Crystal	Space group	System	Functional	Remark	Cell volume per atom [Å³ per atom]	experiment
BaAg2P4	Fddd	-	HSE06	-	23	-
antimony selenoiodide	P63mc, no. 186	-	SCAN+rVV10	-	33	SbSeI (Pnma): volume = 31.15 Å³/atom (diffraction)
Sr2TiRuO6	I4/m	at 20 GPa	HSE06	-	11	-
YInTe2	Amm2	-	HSE06	-	29	-
FrLuSe2	R-3m	+1.6% biaxial strain in the (10-10) plane	r²SCAN+SOC	-	33	-
hafnium tantalum nitride Hf3TaN	Pm-3m, no. 221	-	PBEsol	-	17	-
Ba4B2O6BrCl	P3m1	-	HSE06	-	21	-
Fe6SnSi	P4/mmm	-	AM05	-	12	-
titanium gallium boride TiGaB	P-6m2, no. 187	-1% isotropic strain within the (0001) plane	MACE-MPA-0 (machine-learned potential)	-	12	-
Ba-Mg-Pd-Cd compound BaMgPdCd	R3m, no. 160	-	MACE-MPA-0 (machine-learned potential)	-	29	-
Al3BAs3Sb	P3m1, no. 156	-	r²SCAN+SOC	-	22	-
CsKCd2As2	C2/m	-	PBEsol	-	32	-
CsRbTlInO4	P2/m	-	SevenNet-0 (machine-learned potential)	-	18	-
Li5PS	P4/mmm	-0.8% uniaxial strain along [001]	PBEsol	-	14	-
SrAlGaS2Se2	Ama2	-	r²SCAN+D4	-	25	-
Be2Sn2P3As	C2, no. 5	-2.4% isotropic strain within the (001) plane	SevenNet-0+D3(BJ) (machine-learned potential)	-	20	-
calcium copper arsenide CaCu2As2	P-3m1, no. 164	-	PET-OMat-S (machine-learned potential)	-	20	-
Ag-Ga compound AgGa	R-3m, no. 166	-	PBEsol	-	17	AgGa (Pm-3m): volume = 15.94 Å³/atom (diffraction)
chalcopyrite CuTlSe2	-	-	PBEsol	-	25	volume = 24.81 Å³/atom (diffraction)
potassium magnesium copper sulfide KMgCuS2	P2/c, no. 13	pressurized to 3 GPa	r²SCAN	-	21	-
Ca4AsSe2Cl	I4/mmm, no. 139	-	r²SCAN	-	26	-
2H beta-gallium(II) selenide	-	uniaxial [1-100] strain of +1.5%	PET-OMat-S+D3(BJ) (machine-learned potential)	-	25	unstrained GaSe (P63/mmc): volume = 24.24 Å³/atom (diffraction)
AgCuIn2S4	I-42m	-	HISS	-	23	-
Zn-Cu compound Zn5Cu4	I4/mmm, no. 139	-	SevenNet-l3i5 (machine-learned potential)	doubtful: it relaxed to a cell whose proportions differ from the given one's by over 8%	13	-